- ordered In0.2Ga0.8As (Imm2): SevenNet-l3i5 (machine-learned potential) lowest zone-center optical phonon frequency (negative if imaginary) 54.85 1/cm
- ScNbSe4 (P2/m), sheet, 1 layer thick: rev-vdW-DF2 cleaving energy 0.4 J m⁻²
- Sb2TeS2, sheet: HSE06+D3(BJ) calculated band gap 1.1 eV
- (10-10) L11 NiCu surface, slab thickness = 5.8 Å: WC calculated band gap 0.0 eV
- B2NAs (Pm), neutral missing As atom (V_As) (site 1 of 3), vs. pure elements, 24 atoms/cell: DFT (PBEsol) energy of formation 2.5 eV
- Ru4PdNi3Si4 (Pm), neutral missing Si atom (V_Si) (next to 6 Ni, 1 Pd and 2 Ru), vs. pure elements, 24 atoms/cell: SevenNet-0 (machine-learned potential) energy of formation 2.9 eV
- Cs4SnS4 (P-43m): HSE06 hybrid DFT calculated band gap 3.5 eV
- HfSn2S6 (C2/m): PET-OMat-S+D3(BJ) (machine-learned potential) (remark: without LO-TO splitting) highest phonon wavenumber at q = 0 (without LO–TO splitting) 332 1/cm
- Mg2HfZrTi2O10 (Cm): r2SCAN meta-GGA average nearest-neighbor distance around Zr (CN = 6) 2.089 Å, average nearest-neighbor distance around Hf (CN = 6) 2.066 Å
- GST-124 (GeSb2Te4), neutral Te antisite on the Ge site (Te_Ge) in a sheet, vs. pure elements, 28 atoms/cell: r2SCAN meta-GGA (remark: doubtful: it includes the strain energy of another functional's geometry) energy of formation 0.8 eV
- (11-20) PbSiGe2 surface (P3m1), slab thickness = 6.2 Å: DFT (PBEsol) specific surface energy 0.6 J m⁻²
- rutile germanium oxide: r2SCAN meta-GGA calculated band gap 2.4 eV; vs expt.: band gap = 4.68 eV (rutile, 10 K, optical absorption)
- Ge2Sb2Se5 (P-3m1), sheet, number of layers: 2: r2SCAN meta-GGA calculated E_g^dir 0.440 eV
- (110) PdNiGeSi surface (Pmm2), slab thickness = 4.6 Å: r2SCAN meta-GGA (remark: doubtful: it includes the strain energy of another functional's geometry) specific surface energy 0.8 J m⁻²
- AuCuSb2, (10-10) film, thickness ~11 Å, Pb replacing the outermost Sb atoms: DFT-LDA calculated band gap 0.0 eV
- GaAlN2 (P3m1), neutral H interstitial, 36-atom cell, from the pure elements: DFT (PBEsol) energy of formation 3.1 eV
- Li3PSe2S2 (Fmm2): SevenNet-0+D3(BJ) (machine-learned potential) cell volume per atom 20 Å³ per atom
- SnMoS4 (C2/m), sheet, 1 layer thick: PBE+D3(BJ) average DOS within approximately ±0.2 eV of the Fermi level 0.355 states/eV per atom
- Zr2CN (P4/mmm), N-site S (S_N), 1 out of 8: DFT (PBE) average DOS within approximately ±0.4 eV of the Fermi level 0.252 states/eV per atom
- (11-20) NiAs-type chromium(II) telluride surface, slab thickness = 4.1 Å: DFT (PBE) average DOS within approximately ±0.4 eV of the Fermi level 0.704 states/eV per atom, spin polarisation of the electronic states near the Fermi level 84.18 %, highest spin moment of any atom 3.470 μB
- RuIr (P-6m2): DFT (PBE) a 2.732 Å, lattice parameter c 4.359 Å, mass per unit volume 17.28 g cm⁻³, mean nearest-neighbour distance 2.690 Å, shortest interatomic distance 2.690 Å
- (11-20) Cu5Zn2 surface (R-3m), slab thickness = 5.3 Å: PET-OMat-S (machine-learned potential) specific surface energy 1.4 J m⁻²
- ferroelectric lithium metatantalate: DFT (PBEsol) cell volume per atom 10 Å³ per atom; vs expt.: volume = 10.56 Å³/atom (diffraction)
- Al2PAs (R3m), neutral Li interstitial, 28-atom cell, from the pure elements: PBE+D3 (remark: doubtful: it includes the strain energy of another functional's geometry) energy of formation 0.3 eV